Simulation summary

MgPb3S2Se2 (Cm) by HSE06@PBE → computed band-gap energy 1.00 eV
YTiO3 (Pm-3m) by r²SCAN → volume per atom 11.5 Å³/atom; vs lab value: YTiO3 (Pnma): volume 11.55 Å³/atom (293 K, diffraction)
SnGeSe4 (P-421m) by GGA-PBEsol → lowest optical phonon frequency at Γ (imaginary shown as negative) -74.88 cm-1
InCuH2O2 (P-4m2) by MACE-MPA-0 (machine-learned potential) → volume per atom 11.5 Å³/atom
In3P2Sb (I-4m2) by GGA-PBEsol (remark: without LO-TO splitting) → highest optical phonon frequency at Γ 299 cm-1; vs lab value: In3P2Sb (alloy, F-43m): highest zone-centre phonon 295 cm⁻¹ (film, room-temperature Raman scattering)
InNi3 (Pmmm) by PET-OMat-S (machine-learned potential) (remark: without LO-TO splitting) → highest optical phonon frequency at Γ 239 cm-1
Cd5S3Se2 (R3m) by Stillinger-Weber (force field) → volume per atom 25.9 Å³/atom
beta-SnSe, +1.6% biaxial strain in the (010) plane by r2SCAN+rVV10 (remark: without LO-TO splitting) → highest optical phonon frequency at Γ 176 cm-1
ScInO3 (R3c) by GGA-PBEsol → bulk modulus B0 175 GPa
beta-Si3N4, -1.5% uniaxial strain along [0001] by GFN1-xTB (tight binding) → volume per atom 11.2 Å³/atom; vs lab value: unstrained Si3N4 (P63/m): volume 10.39 Å³/atom (150 K, diffraction)
Mg2SnSiN4 (I-4), -0.75% uniaxial strain along [100] by HSE06@PBE → computed smallest direct gap 3.817 eV
InBAlAs3 (Imm2) by GGA-PBEsol → volume per atom 21.1 Å³/atom